When WMoS2Se2 (alloy, P63/mmc) is measured, the optical gap is 1.74 eV (nanostructure, UV-Vis absorbance). At the PBE+D3(BJ) level, WMoS2Se2 (Cm) (+1.5% biaxial strain in the (100) plane, other dimensions held) shows a calculated E_gap of 0.78 eV. At the PBE level, In₃AlO₆ (indium aluminum oxide) (R3, #146) shows a calculated E_gap of 1.56 eV. According to PBE0, KLaSn₂O₆ (potassium lanthanum tin oxide) (P4/mmm, #123) has a calculated E_gap of 3.41 eV. At the PBE level, Sc₂InN₃ (scandium indium nitride) (P3̄m1, #164) ((0001) in-plane biaxial strain of +3%, no out-of-plane cell relaxation) shows a calculated E_gap of 1.13 eV. In the lab, Tl3AsSe3 (R3m) at ambient pressure shows a band gap of 1.3 eV. At the GW (G₀W₀@PBE) level, thallium arsenic selenide (R3m, #160) (P = 3 GPa) shows a calculated E_gap of 0.60 eV. According to GW (G₀W₀@PBEsol), ScPb₂TaO₆ (scandium lead tantalum oxide) (Pmm2, #25) (ε_[001] = +2%, uniaxial) has a calculated E_gap of 3.47 eV. According to HSE06@PBE, SnSi2O6 (C222) has a calculated E_gap of 5.15 eV. According to revTPSS, In₃ScN₄ (indium scandium nitride) (Pm, #6) has a calculated E_gap of 0.58 eV. At the PBEsol level, MgCdZn₃Se₅ (magnesium cadmium zinc selenide) (R3m, #160) shows a calculated E_gap of 0.91 eV. At the HSE06 level, SmSbTe (P4/nmm, #129) (applied [110]–[001] shear of +0.75%) shows a calculated E_gap of 0.00 eV. At the HSE06 level, Mg₂ZrTiS₆ (magnesium zirconium titanium sulfide) (R3, #146) shows a calculated E_gap of 2.00 eV. Experimentally, HfSe2 (phase not stated) has a band gap of 1.13 eV (single crystal, 298 K, indirect, E perpendicular to c, optical transmission). At the LDA level, hafnium diselenide (P4₂/mnm, #136) shows a calculated E_gap of 0.00 eV. Measurements on NbFeSb (F-43m) find a band gap of 0.41 eV (room-temperature FTIR reflectance). At the PBE0 level, NbFeSb (F-43m) shows a calculated E_gap of 1.98 eV. At the vdW-DF2 level, GeAs2S2Te2 (R-3m) (on the lattice of GeSb2S2Te2) shows a calculated E_gap of 0.00 eV. At the r2SCAN level, Hg₂SSe (P4̄m2, #115) (+0.5% (001) biaxial strain) shows a calculated E_gap of 0.00 eV. At the HSE06 level, HfVSe₄ (hafnium vanadium selenide) (Cmmm, #65) (ε_[100] = +1%, uniaxial) shows a calculated E_gap of 0.00 eV. According to GW (G₀W₀@PBE), Ga₂AlAs₃ (gallium aluminum arsenide) (P3m1, #156) has a calculated E_gap of 1.15 eV. When CsCl (Pm-3m) is measured, the band gap is 8.1 eV. At the WC+SOC level, alpha-CsCl (Pm-3m) shows a calculated E_gap of 4.78 eV. Measurements on Li2CdSnS4 (Pmn21) find an optical gap of 3.26 eV (diffuse-reflectance spectroscopy). At the PBEsol level, Li₂CdSnS₄ (lithium cadmium tin sulfide) (I4̄2m, #121) shows a calculated E_gap of 1.86 eV. At the optB88-vdW level, GaAl₃Se₆ (gallium aluminum selenide) (R3̄, #148) (remark: doubtful: the gap is so narrow that the bands may be crossed or inverted) shows a calculated E_gap of 0.12 eV. At the HSE06 level, Pb₄S₃Se (R3̄m, #166) (-4.5% (0001) biaxial strain) shows a calculated E_gap of 0.00 eV. At the PBEsol+D3 level, Cd₇HgTe₈ (cadmium mercury telluride) (Cm, #8) shows a calculated E_gap of 0.60 eV. Measurements on MgTiO3 (R-3) find a band gap of 3.7 eV (298 K). According to PBE, magnesium metatitanate (C2/m, #12) has a calculated E_gap of 2.76 eV. According to GW (G₀W₀@PBE), W4S5Se3 (Pm) (Pm order with 25% unlike pairs) has a calculated E_gap of 1.13 eV.